vacancy-ordered double perovskite Rb2SnBr6 (Fm-3m) (+3% biaxial strain in the (110) plane, other dimensions held) was studied in DFT (PBEsol) (remark: doubtful), where its mean electronic dielectric constant ε∞ equals 3.407 and its mean long-wavelength refractive index equals 1.846.

ScBiSe2Te (R3m, no. 160) was studied in PBE+D3(BJ) (remark: doubtful), where its mean electronic dielectric constant ε∞ equals 16.75 and its mean long-wavelength refractive index equals 4.092.

PbTiO2Se (P4mm, no. 99) was studied in DFT (PBEsol) (remark: doubtful), where its mean electronic dielectric constant ε∞ equals 9.892 and its mean long-wavelength refractive index equals 3.145.

double perovskite strontium aluminum tantalate was studied in DFT (PBE), where its mean electronic dielectric constant ε∞ equals 4.340 and its lowest q = 0 optical phonon frequency ν_opt (minus sign if imaginary) equals -37.81 cm^-1.

Experiment gives unstrained Al2O3 (corundum, R-3c) a refractive index of 1.76 (average value). Experiment gives unstrained Al2O3 (phase not stated) a size of the birefringence of 0.008. Experiment gives unstrained Al2O3 (sapphire, R-3c) an electronic permittivity of 3.071 (single crystal, extrapolated from visible refractive index, refractive index dispersion). Within DFT (r2SCAN), aluminium oxide (R-3, no. 148) (uniaxial [0001] strain of -1%) is found to have a mean electronic dielectric constant ε∞ of 2.978, a mean long-wavelength refractive index of 1.726 and a Δn (ne − no) of -0.044.

Experiment gives AlSb (F-43m) a refractive index of 3.4 (approximate). Experiment gives AlSb (cubic, F-43m) an electronic permittivity of 10.2. wurtzite aluminium antimonide was studied in DFT (PBEsol) (remark: doubtful), where its mean electronic dielectric constant ε∞ equals 11.68 and its mean long-wavelength refractive index equals 3.417.

In the lab, RbCl (Fm-3m) shows an electronic permittivity of 2.2 (NaCl type, infrared reflectivity oscillator fit) and a refractive index of 1.5 (at 488 nm). NaCl-type rubidium chloride was studied in DFT (PBE), where its mean electronic dielectric constant ε∞ equals 2.280, its mean long-wavelength refractive index equals 1.510 and its Δn (ne − no) equals 0.000.

Within DFT (PBEsol), ScGaAlN3 (I4mm) (-1% biaxial strain in the (001) plane) (remark: doubtful) is found to have a mean electronic dielectric constant ε∞ of 10.47 and a mean long-wavelength refractive index of 3.235.

WMoSe4 (Pmma, no. 51) ((001) plane strained biaxially by -0.5%) was studied in PBE+D3(BJ) (remark: doubtful), where its mean electronic dielectric constant ε∞ equals 13.81 and its mean long-wavelength refractive index equals 3.716.

As measured, ScN (Fm-3m) has an electronic permittivity of 8.3 (film, spectroscopic ellipsometry) and a refractive index of 2.46. h-scandium mononitride (P63/mmc, no. 194) was studied in DFT (PBEsol) (remark: doubtful), where its mean electronic dielectric constant ε∞ equals 8.320 and its mean long-wavelength refractive index equals 2.884.

CdMgZn2Se4 (P-42m, no. 111) was studied in DFT (PBE) (remark: doubtful), where its mean electronic dielectric constant ε∞ equals 6.666 and its mean long-wavelength refractive index equals 2.582.

WMoS2Se2 (P-6m2, no. 187) (biaxially strained by +1% in the (0001) plane, cell otherwise fixed) was studied in PBE+D3(BJ) (remark: doubtful), where its mean electronic dielectric constant ε∞ equals 13.05.

hafnium germanate (Cmmm, no. 65) was studied in DFT (PBEsol), where its mean electronic dielectric constant ε∞ equals 4.686 and its mean long-wavelength refractive index equals 2.165.

Experimentally, unstrained AlAs (F-43m) has a refractive index of 3.2 (300 K). Experimentally, unstrained AlAs (zincblende, F-43m) has an electronic permittivity of 8.16. aluminium arsenide (F-43m, no. 216) (constrained to the AlP lattice) was studied in RPBE+D4, where its mean electronic dielectric constant ε∞ equals 8.727, its mean long-wavelength refractive index equals 2.954 and its Δn (ne − no) equals 0.000.

Measurements on unstrained GaN (zinc blende, F-43m) find an electronic permittivity of 5.35 (single crystal, 300 K) and a refractive index of 2.3 (infrared). zincblende gallium(III) nitride (uniaxial [001] strain of +1.5%) was studied in DFT (LDA), where its mean electronic dielectric constant ε∞ equals 6.184 and its mean long-wavelength refractive index equals 2.487.

When unstrained MgO (fcc, Fm-3m) is measured, the refractive index is 1.736 (at 589 nm). When unstrained MgO (rocksalt, Fm-3m) is measured, the electronic permittivity is 2.94. Within DFT (PBE), rocksalt magnesia (biaxially strained by +1.6% in the (111) plane, cell otherwise fixed) is found to have a mean electronic dielectric constant ε∞ of 3.209, a mean long-wavelength refractive index of 1.791 and a Δn (ne − no) of -0.007.